DFT results

## ordered Cs0.2K0.8Br (space group No. 139)
DFT (r2SCAN) results
density: 2.91 g/cm3
cohesive energy per atom: 3.04 eV/atom

## Cs2SnTeS2 (space group No. 12)
r²SCAN+rVV10 results
density: 3.91 g/cm3
E_compound − E_competing phases: 19 meV per atom
cohesive energy per atom: 3.33 eV/atom

## Ca2Tb3Si3 (calcium terbium silicide) (space group No. 63)
DFT (r2SCAN) results
volume per atom: 25.9 Å^3/atom

## RbAl3Ge3 (rubidium aluminum germanide) (space group No. 223)
r²SCAN+rVV10 results
magnetic moment per atom: 0.00 μB per atom

## calcium zirconate (space group No. 161)
hybrid DFT (HSE06) results
E_f: -3.42 eV/atom
expt.: CaZrO3 (Pnma): formation enthalpy -1766.9 kJ/mol (298 K)

## Li3V2O5 (lithium vanadium oxide) (space group No. 1)
r²SCAN+U results
maximum local magnetic moment: 1.40 Bohr magnetons
min(E_non-FM) − EFM: -24 meV per magnetic atom

## manganese silicon telluride (space group No. 163)
DFT (r2SCAN) results
density: 5.31 g/cm3
cohesive energy per atom: 3.33 eV/atom

## TlLuHgSe3 (thallium lutetium mercury selenide) (space group No. 63)
rev-vdW-DF2 results
density: 8.31 g/cm3
E_compound − E_competing phases: 50 meV per atom

## MgAl2O3(OH)2 (space group No. 12)
r²SCAN+D3 results
E_f: -2.56 eV/atom

## Gd-Ag-Zn compound GdAg2Zn (space group No. 225)
DFT (r2SCAN) results
volume per atom: 20.0 Å^3/atom

## fluorite-type PtAl2 (space group Fm-3m)
DFT-PBE results
volume per atom: 17.5 Å^3/atom
expt.: volume 17.20 Å³/atom (diffraction)

## indium monosulfide (space group No. 58)
DFT-PBE results
density: 4.67 g/cm3
E_compound − E_competing phases: 21 meV per atom
cohesive energy per atom: 3.20 eV/atom
expt.: density 5.2 g/cm³ (orthorhombic, 298 K)

## ScPdZnSi2 (scandium palladium zinc silicide) (space group No. 119)
DFT (r2SCAN) results
density: 5.75 g/cm3
E_compound − E_competing phases: 12 meV per atom
cohesive energy per atom: 4.44 eV/atom
electronic DOS g(EF): 0.22 per eV per atom

## NaNb2O4 (sodium niobium oxide) (space group No. 25)
DFT (r2SCAN) results
E_f: -2.55 eV/atom

## C14 HfFe2
DFT (r2SCAN) results
E_f: -0.24 eV/atom

## CsAgF3 perovskite (space group I4/mcm)
hybrid DFT (HSE06) results
calculated band-gap energy: 2.17 eV

## CrB-type strontium monogermanide
DFT (r2SCAN) results
volume per atom: 28.8 Å^3/atom
expt.: volume 28.46 Å³/atom (diffraction)

## SmZn3 (space group Cmcm)
DFT-PBE results
volume per atom: 19.7 Å^3/atom

## Bi2Mn2Se5 (bismuth manganese selenide) (space group No. 164)
r²SCAN+rVV10 results
density: 6.85 g/cm3
E_compound − E_competing phases: 27 meV per atom
cohesive energy per atom: 3.47 eV/atom

## Ba2MnTcO6 (barium manganese technetium oxide) (space group No. 187)
r²SCAN+U results
calculated band-gap energy: 1.25 eV

## antiperovskite Ni3CdC (space group No. 221)
DFT (r2SCAN) results
bulk modulus: 203 GPa

## CH3PCl3 (space group P1)
DFT (r2SCAN) results
magnetic moment per atom: 0.00 μB per atom

## CdSO4 (space group Cmcm)
DFT (r2SCAN) results
volume per atom: 13.2 Å^3/atom
expt.: CdSO4 (Pmn21): volume 12.12 Å³/atom (diffraction)

## Na2Pd3H9 (sodium palladium hydride) (space group No. 164)
DFT (r2SCAN) results
magnetic moment per atom: 0.00 μB per atom